formula & space group & case & method & remark & result & experiment \\
\hline
Pd2In3 & P-3m1 & +2% uniaxial strain along [11-20] & DFT (LDA) & - & density of states N(E) averaged over approximately E$_F$ ± 0.2 eV 0.294 states/eV per atom; total energy per atom referenced to zero strain 2.382 meV per atom; σ (uniaxial, tension positive) 1.981 GPa & - \\
CaSc$_2$Pt$_3$ & P4/mmm & - & DFT-PBEsol & - & ρλ along the c-axis 9.993 10⁻¹⁶ Ω m² & - \\
Ti$_2$Sn & I4/mmm & on the lattice of Hf2Sn & HISS & without LO-TO splitting & highest optical phonon frequency at Γ 214 cm^-1 & - \\
RbAlPH & P63mc & +3% biaxial strain in the (0001) plane & DFT-r2SCAN & - & lowest ω$_{opt}$(Γ) (< 0 if imaginary) 62.66 cm^-1 & - \\
Sc2SiTe & R3m & - & DFT-PBEsol & - & θ$_D$ from the mean sound velocity 320.8 K & - \\
bismuth ferrite & Pm & - & DFT-HSE06 & not the ground state & maximum local spin moment 3.974 μB & BiFeO3 (rhombohedrally distorted perovskite, R3c): ordered moment = 4.11 μB (single crystal, for Fe) \\
LaAg$_2$Sn$_2$ & I4/mmm & - & DFT-r2SCAN & - & ΔH$_f$ -0.48 eV/atom & - \\
NaBiW2O8 & I-4 & - & PET-OMAD-S (machine-learned potential) & without LO-TO splitting & highest optical phonon frequency at Γ 889 cm^-1 & NaBiW2O8 (alloy, I41/a): highest zone-centre phonon = 910 cm⁻¹ (Raman) \\